AlAsO4 (aluminum arsenate) (space group No. 154)
functional: SevenNet-l3i5 (machine-learned potential)
shear modulus (Hill average): 24.15 GPa
Young's modulus (Hill average): 57.40 GPa
elastic constant C11: 51.56 GPa
elastic constant C12: 14.51 GPa
elastic constant C13: 17.72 GPa
elastic constant C33: 79.59 GPa

GaAlNSb (space group No. 26)
functional: PET-OMat-S (machine-learned potential)
shear modulus (Hill average): 26.65 GPa
Young's modulus (Hill average): 71.65 GPa
Poisson's ratio (Hill average): 0.344
longitudinal speed of sound in a polycrystal: 4.654 km/s
transverse speed of sound in a polycrystal: 2.269 km/s
elastic Debye temperature: 286.2 K

NbN (niobium nitride) (space group No. 109)
functional: PET-OMat-S (machine-learned potential)
shear modulus (Hill average): 203.5 GPa
Young's modulus (Hill average): 501.4 GPa
elastic constant C11: 635.2 GPa
elastic constant C12: 176.2 GPa
elastic constant C13: 151.2 GPa
elastic constant C33: 585.5 GPa
observed: NbN (phase not stated): shear modulus 156 GPa (isotropic average); NbN (ε, hexagonal, P63/mmc): Young's modulus 480 GPa

ZrLiPb2 (space group No. 129)
functional: PET-MAD-S 1.6 (machine-learned potential)
shear modulus (Hill average): 36.38 GPa
Young's modulus (Hill average): 90.18 GPa
elastic constant C11: 117.9 GPa
elastic constant C12: 62.70 GPa
elastic constant C13: 32.99 GPa
elastic constant C33: 64.53 GPa

Cd5HgS5Se (space group No. 156)
functional: Stillinger-Weber (force field)
shear modulus (Hill average): 36.40 GPa
Young's modulus (Hill average): 91.06 GPa
elastic constant C11: 111.7 GPa
elastic constant C12: 37.31 GPa
elastic constant C13: 33.36 GPa
elastic constant C33: 116.5 GPa

LiBiO3 (lithium bismuthate) (space group No. 167)
functional: DFT (PBE)
shear modulus (Hill average): 62.29 GPa
Young's modulus (Hill average): 156.2 GPa
elastic constant C11: 191.5 GPa
elastic constant C12: 66.38 GPa
elastic constant C13: 69.99 GPa

ordered Sn0.2Si0.3Ge0.5 (space group No. 5)
functional: GFN1-xTB (tight binding)
shear modulus (Hill average): 33.14 GPa
Young's modulus (Hill average): 86.59 GPa

monoclinic HfO2 (space group P21/c)
functional: DFT (PBEsol)
shear modulus (Hill average): 100.5 GPa
Young's modulus (Hill average): 257.7 GPa
observed: shear modulus 109.2 GPa (powder, sonic resonance at room temperature), Young's modulus 240 GPa (monoclinic, 298 K)

half-Heusler HfPtGe (space group No. 216)
functional: PET-MAD-S 1.6 (machine-learned potential)
shear modulus (Hill average): 54.91 GPa
Young's modulus (Hill average): 147.3 GPa
elastic constant C11: 203.8 GPa
elastic constant C12: 130.8 GPa
elastic constant C44: 72.15 GPa
Poisson's ratio (Hill average): 0.342

wurtzite gallium nitride
functional: GFN1-xTB (tight binding)
shear modulus (Hill average): 52.92 GPa
Young's modulus (Hill average): 134.5 GPa
elastic constant C11: 175.8 GPa
elastic constant C12: 64.61 GPa
elastic constant C13: 49.38 GPa
elastic constant C33: 201.0 GPa
observed: shear modulus 118 GPa, Young's modulus 308 GPa (single crystal), C11 390 GPa (wurtzite, single crystal, bulk), C12 145 GPa (wurtzite), C13 92 GPa (wurtzite, single crystal, 303 K, resonant ultrasound spectroscopy with laser-Doppler interferometry), C33 398 GPa (single crystal, 300 K)

alpha-NaFeO2-type SrHfN2 (space group R-3m)
functional: DFT (PBEsol)
shear modulus (Hill average): 123.7 GPa
Young's modulus (Hill average): 298.8 GPa
elastic constant C11: 342.7 GPa
elastic constant C12: 83.55 GPa
elastic constant C13: 78.81 GPa

Ta2MoTiSi4 (space group Pmm2)
functional: PET-OMAD-S (machine-learned potential)
shear modulus (Hill average): 53.84 GPa
Young's modulus (Hill average): 146.6 GPa
Poisson's ratio (Hill average): 0.362
longitudinal speed of sound in a polycrystal: 5.389 km/s
transverse speed of sound in a polycrystal: 2.509 km/s
elastic Debye temperature: 341.1 K

W2Ge3C5 (space group No. 119)
functional: PET-MAD-S 1.6 (machine-learned potential)
shear modulus (Hill average): 57.83 GPa
Young's modulus (Hill average): 157.7 GPa
elastic constant C11: 310.2 GPa
elastic constant C12: 77.13 GPa
elastic constant C13: 168.7 GPa
elastic constant C33: 313.8 GPa

hcp nickel (space group No. 194)
functional: MACE-MPA-0 (machine-learned potential)
shear modulus (Hill average): 83.72 GPa
Young's modulus (Hill average): 220.9 GPa
energy relative to the fcc structure: 14.81 meV/atom
Poisson's ratio (Hill average): 0.319
longitudinal speed of sound in a polycrystal: 5.937 km/s
transverse speed of sound in a polycrystal: 3.059 km/s
observed: Ni (Fm-3m): shear modulus 80 GPa, Young's modulus 206 GPa (purity >98%), longitudinal speed of sound 5600 m/s (298 K), transverse speed of sound 2929 m/s, or 2.929 km/s (293 K, unmagnetised, soft); Ni (fcc, Fm-3m): Poisson's ratio 0.31 (298 K)

Al4P2AsSb (space group Cm), on the lattice of Ga4P2AsSb
functional: GFN1-xTB (tight binding)
shear modulus (Hill average): 28.38 GPa
Young's modulus (Hill average): 69.75 GPa
Poisson's ratio (Hill average): 0.229
longitudinal speed of sound in a polycrystal: 5.077 km/s
transverse speed of sound in a polycrystal: 3.011 km/s
elastic Debye temperature: 342.8 K

Rb4SeS4 (space group P-43m)
functional: DFT (PBE)
shear modulus (Hill average): 6.22 GPa
Young's modulus (Hill average): 16.09 GPa
elastic constant C11: 24.62 GPa
elastic constant C12: 7.14 GPa
elastic constant C44: 4.94 GPa

ordered Mo0.25W0.75Te2 (space group No. 44)
functional: rev-vdW-DF2
shear modulus (Hill average): 28.62 GPa
Young's modulus (Hill average): 69.05 GPa
Poisson's ratio (Hill average): 0.206

Fe2CoPd (space group No. 47)
functional: PET-OMat-S (machine-learned potential)
shear modulus (Hill average): 49.58 GPa
Young's modulus (Hill average): 135.7 GPa
Poisson's ratio (Hill average): 0.369
longitudinal speed of sound in a polycrystal: 5.142 km/s
transverse speed of sound in a polycrystal: 2.345 km/s
elastic Debye temperature: 336.8 K

Co2Ag (space group No. 164)
functional: PET-OMat-S (machine-learned potential)
shear modulus (Hill average): 56.31 GPa
Young's modulus (Hill average): 149.1 GPa
elastic constant C11: 257.9 GPa
elastic constant C12: 117.0 GPa
elastic constant C13: 74.82 GPa
elastic constant C33: 231.0 GPa

HfTaC2 (space group P4/mmm)
functional: SevenNet-l3i5 (machine-learned potential)
shear modulus (Hill average): 170.1 GPa
Young's modulus (Hill average): 426.2 GPa
elastic constant C11: 504.9 GPa
elastic constant C12: 235.5 GPa
elastic constant C13: 126.3 GPa
elastic constant C33: 601.6 GPa
observed: HfTaC2 (alloy, Fm-3m): Young's modulus 549 GPa (95.7% dense)

Te2MoO9 (space group Cmmm)
functional: SevenNet-0 (machine-learned potential)
shear modulus (Hill average): 90.40 GPa
Young's modulus (Hill average): 221.3 GPa

TaMo3N4 (space group No. 166)
functional: PET-OMat-S (machine-learned potential)
shear modulus (Hill average): 66.67 GPa
Young's modulus (Hill average): 186.8 GPa
elastic constant C11: 402.7 GPa
elastic constant C12: 267.8 GPa
elastic constant C13: 289.9 GPa
elastic constant C33: 333.2 GPa

InY3Al2N6 (space group Cm)
functional: PET-MAD-S 1.6 (machine-learned potential)
shear modulus (Hill average): 58.27 GPa
Young's modulus (Hill average): 150.6 GPa
Poisson's ratio (Hill average): 0.293
longitudinal speed of sound in a polycrystal: 6.354 km/s
transverse speed of sound in a polycrystal: 3.440 km/s
elastic Debye temperature: 467.6 K

HgS (space group P63mc), started as P63mc (form 1)
functional: DFT-LDA
shear modulus (Hill average): 14.88 GPa
Young's modulus (Hill average): 42.10 GPa
elastic constant C33: 100.2 GPa
elastic constant C44: 12.00 GPa
transverse speed of sound in a polycrystal: 1.366 km/s
elastic Debye temperature: 159.4 K
observed: HgS (cinnabar, P3121): transverse speed of sound 1.27 km/s; HgS (phase not stated): Debye temperature 152 K (calorimetric, extrapolated to 0 K)